compound, space group, case, theory, result, lab value
Cu2ScAlO4, P-3m1, on the lattice of Cu2GaAlO4, GGA-PBEsol, frequency of the lowest Γ-point optical mode (negative values denote imaginary frequencies) 44.82 cm^-1; mean electronic dielectric constant ε_∞ 6.276; orientationally averaged refractive index in the long-wavelength limit 2.505, -
Ta, Im-3m, under 2 GPa, r²SCAN, average DOS within approximately ±0.2 eV of the Fermi level 1.242 states/eV per atom; Fermi-surface average of v_F 6.245 10⁵ m/s; G_VRH 73.37 GPa; E_Hill 197.3 GPa; C11 292.9 GPa; C12 171.1 GPa, "Ta (Im-3m) at ambient pressure: Young's modulus = 185.7 GPa (isotropic); Ta (bcc, Im-3m) at ambient pressure: C11 = 264 GPa (single crystal), C12 = 154.5 GPa (298 K); Ta (cubic, Im-3m) at ambient pressure: shear modulus = 68.61 GPa (298 K)"
ZrSiO₄, Cmmm, -, r²SCAN, "calculated direct gap E_g,dir 1.930 eV", -
Mg₂CdZnO₄, P4mm, [110] axis strained uniaxially by +0.8%, GGA-PBEsol, V/N 10.6 Å3/atom, -
ZnC₂Se₂, Pc, -, PET-OMAD-S (machine-learned potential), ΔE_f 0.81 eV per atom, -
BaMnO₃, P6₃mc, ferromagnetic configuration, GGA-PBEsol, V/N 13.4 Å3/atom, BaMnO3 (P63/mmc): volume = 13.54 Å³/atom (diffraction)
Li2IrOsO6, R-3, -2% biaxial strain in the (0001) plane, GGA-PBE, unit cell dimension a 5.025 Å; lattice parameter c 13.54 Å; crystal density 8.284 g/cm³; ⟨d_NN⟩ 1.900 Å; shortest Os–neighbor distance in the first coordination shell 1.930 Å; maximum first-shell bond length around osmium 1.930 Å, -
wolframite InTaO₄, -, -, HSE06@PBE, calculated band gap 5.46 eV, -
ScInSi₂O₇, C2, -, SevenNet-l3i5 (machine-learned potential), V/N 12.1 Å3/atom, -
Mg₂ScV, Pmmm, (010)-layered antiferromagnetic order, GGA-PBE, magnetization M 0.00 Bohr magnetons per atom, -
PtHg₂, P4/mmm, [110] axis strained uniaxially by +3%, r²SCAN, mean lateral strain ε_lat -1.243 %, -
Nb₃V₃Mn₂, R3m, -, PET-OMat-S (machine-learned potential), G_VRH 44.46 GPa; E_Hill 123.9 GPa; C11 248.4 GPa; C12 159.0 GPa; C13 172.2 GPa; C33 236.2 GPa, -